DFT results

La$_{3}$CoSn (space group Pm-3m), -1.6% equibiaxial strain in (111) / PBEsol / lowest q = 0 optical phonon frequency ν$_{opt}$ (minus sign if imaginary) 60.29 cm⁻¹
BaSb$_{2}$As$_{2}$O$_{11}$ (space group R-3m) / MACE-MPA-0 (machine-learned potential) / bulk modulus B 77 GPa
Cs$_{2}$LiInF$_{6}$ (space group P-3m1) / HSE06 / calculated E$_{gap}$ 7.81 eV
Mn$_{2}$WCo$_{3}$Pt$_{3}$Ni$_{3}$ (space group P-1) / r2SCAN / E$_{f}$ -0.23 eV/atom
thallium arsenic selenide (Tl$_{3}$AsSe$_{3}$) (space group R3m) / LDA / volume 26.5 Å^3/atom [experiment: volume = 28.50 Å³/atom (diffraction)]
K2N3Br (space group P4/mbm) / mBEEF / volume 22.2 Å^3/atom
NiAs-type aluminium arsenide (space group P6$_{3}$/mmc), +2% uniaxial strain parallel to [0001] / HSE06 (remark: without LO-TO splitting) / highest phonon wavenumber at q = 0 (without LO–TO splitting) 383 cm⁻¹ [experiment: unstrained AlAs (zinc blende, F-43m): highest zone-centre phonon = 363 cm⁻¹ (Raman)]
HfRuCoP$_{2}$ (space group I-4m2) / PET-OMat-S (machine-learned potential) (remark: without LO-TO splitting) / highest phonon wavenumber at q = 0 (without LO–TO splitting) 528 cm⁻¹